We ran r2SCAN on zinc-blende GaP (space group F-43m) and found that its volume is 20.3 A^3/atom. Measurements on it find a volume of 20.24 Å³/atom (diffraction).
We ran r2SCAN on U3Co2Ge7 (space group Cmmm) and found that its volume is 18.2 A^3/atom.
We ran r2SCAN on Ba₃Pd₆In₅ (space group Immm) and found that its net magnetic moment μ is 0.00 Bohr magnetons per atom.
When CdBe2Se3 (space group Cmc21) (carriers: holes) is calculated with HSE06 with spin-orbit coupling where it matters, averaged at 300 K, over all directions, the HSE06 mean hole effective mass mh* is 0.67 m0.
We ran r2SCAN on the (131) surface of Hf2S3 (space group C2/m) and found that its workfunction is 3.83 eV.
When Cu₈Ge₃ (space group R3̄c) is calculated with a learned potential, on slabs that it relaxed and DFT didn't, the area-weighted surface energy of the Wulff shape (MLIP-relaxed slabs, no DFT relaxation) is 1.39 J m-2, the surface area share of the dominant form in the equilibrium morphology (slabs relaxed by ML potential, not DFT) is 24 %, the flatness of the equilibrium crystal shape from slabs relaxed with a machine-learning potential rather than DFT is 1.03, the Wulff shape elongation (MLIP-relaxed slabs, no DFT relaxation) is 1 and the Wulff particle sphericity Ψ (surface slabs relaxed by a machine-learning force field, not DFT) is 0.98.
We ran r2SCAN on CaPd₅Ge₂ (space group Immm) and found that its mass density is 8.61 g/cm^3, its formation energy ΔEcp relative to the most competing phases is 28 meV per atom, its cohesive energy (E_coh) is 4.42 eV atom⁻¹ and its N(EF) is 0.40 per eV per atom.
When Ba4Bi2O (space group I4mm) is calculated with r2SCAN, the shear modulus is 20 GPa and the elastic modulus (E) is 49 GPa.
When LaOs2Si2 (space group I4/mmm) is calculated with r2SCAN, the mass density is 10.64 g/cm^3, the formation energy ΔEcp relative to the most competing phases is -114 meV per atom, the cohesive energy (E_coh) is 6.66 eV atom⁻¹ and the N(EF) is 0.42 per eV per atom.
When interstitial Fe in MgCd2Se2S (space group Cmc21) is calculated with r2SCAN+rVV10 (remark: may include the filling of a band), the binding energy of a single interstitial Fe atom is -3.07 eV.
We ran RPBE on the (101̄1) surface of SrCd₂As₂ (space group P3̄m1) (remark: on (10−11), C next to Sr, O to As and Sr) and found that its DFT-RPBE energy of side-by-side CO₂ dissociation products is 1.12 eV.
When the (10-11) surface of Bi2InO6 (space group P321) is calculated with r2SCAN+rVV10, the specific surface energy is 1.07 J m-2.